According to DFT-LDA, La2Zr2O7 (Fd-3m) has an electron effective mass m* of 0.87 m0.

According to PBE+D3(BJ), In2SeS (R3m) (+1.5% biaxial (0001) strain at constant perpendicular cell length) (remark: without LO-TO splitting) has a highest phonon wavenumber at q = 0 (without LO–TO splitting) of 251 cm^-1.

According to rVV10, LuSnPBr (R3m) (-1.5% uniaxial strain along [0001]) has an electronic density of states near the Fermi level (within about 0.2 eV) of 0.612 states/eV per atom, a ⟨v_F⟩ of 2.442 10⁵ m/s, an energy difference ΔE with respect to the unstrained lattice of 0.691 meV/atom and a uniaxial stress (tension positive) of -0.536 GPa.

At the DFT (PBEsol) level, the cadmium hafnium tin oxide Cd4HfSnO8 (P2/m) (at a pressure of 5 GPa) shows a calculated minimum direct band gap of 0.944 eV.

According to DFT (PBEsol), TiV3O8 (P2/m) has a calculated band gap of 0.00 eV.

According to DFT (PBE), Be7Nb3Ni4 intermetallic (Cmcm) has a V/N of 10.9 Å3/atom.

At the PW91 level, the scandium indium gallium oxide Sc2InGaO6 (P-3m1) (+1.6% biaxial (0001) strain at constant perpendicular cell length) shows a directionally averaged hole effective mass (harmonic mean) of 0.649 m0.

At the PET-MAD-S 1.6 (machine-learned potential) level, Ni2GaBi intermetallic (Pmc21) (+2.4% [001] uniaxial strain) shows a V/N of 16.4 Å3/atom.

At the PET-MAD-S 1.6 (machine-learned potential) level, Nb4TiC2N3 (R3m) shows a lowest zone-center optical phonon frequency (negative if imaginary) of 87.55 cm^-1.

At the GFN1-xTB (tight binding) level, θ-Ni2Si (at a pressure of 10 GPa) shows a V/N of 11.4 Å3/atom. Measurements on Ni2Si (P63/mmc) at ambient pressure find a volume of 10.51 Å³/atom (diffraction).

At the PET-OMAD-S (machine-learned potential) level, In6P5Sb (Cm) (+0.5% uniaxial strain along [100]) shows a V/N of 26.8 Å3/atom.

According to DFT-LDA, the strontium barium hafnium oxide SrBaHf2O6 (Fm-3m) has a calculated band gap of 3.49 eV.

According to DFT (PBE), the zirconium vanadium nitride Zr5VN6 (C2/m) has an electronic density of states near the Fermi level (within about 0.4 eV) of 0.363 states/eV per atom, a spin polarization around the Fermi energy of 9.01 % and a largest atomic spin magnetic moment of 1.458 Bohr magnetons.

At the DFT (PBEsol) level, WCrO6 (P4/mbm) shows a ΔE_f of -1.74 eV/atom.

According to DFT-LDA, the vanadium tin telluride VSnTe4 (P3m1) (↑↓↑↓ spin stacking of (0001) planes) has a net spin moment of 0.00 μ_B/atom.

According to DFT (PBEsol), Zn2SSe (R-3m) has a ΔE_f of -0.48 eV/atom.

At the r2SCAN+rVV10 level, CdSn5O6 (Pmm2) (remark: doubtful) shows an electronic density of states near the Fermi level (within about 0.4 eV) of 0.112 states/eV per atom.

According to DFT (PBE), Pb2SnTiO6 (Pmm2) (+1.6% biaxial strain in the (001) plane, other dimensions held) has an electron effective mass m* of 0.83 m0.

At the RPBE level, wurtzite GaAs (P63mc) (-0.75% biaxial strain in the (0001) plane) shows a lowest zone-center optical phonon frequency (negative if imaginary) of 56.62 cm^-1.

According to r2SCAN+rVV10, ferroelectric SnPS3 has a directionally averaged hole effective mass (harmonic mean) of 0.738 m0.

At the DFT (PBEsol) level, K3ClI2 (P-3m1) (+2.4% biaxial strain in the (11-20) plane) shows a static dielectric constant of 6.1.

At the DFT (PBEsol) level, a sheet of tungsten molybdenum sulfide WMoS4 (with the lattice vectors of WMoSe4) shows an electron affinity of 4.81 eV.

At the DFT (PBEsol) level, Zn3InAlO6 (R3m) shows a ΔE_f of -1.68 eV/atom.

According to DFT (PBE), BaSnF6 (R-3) (+0.75% biaxial strain in the (0001) plane) has an energy difference ΔE with respect to the unstrained lattice of 0.669 meV/atom and a mean in-plane normal stress in the tension-positive convention of 0.654 GPa.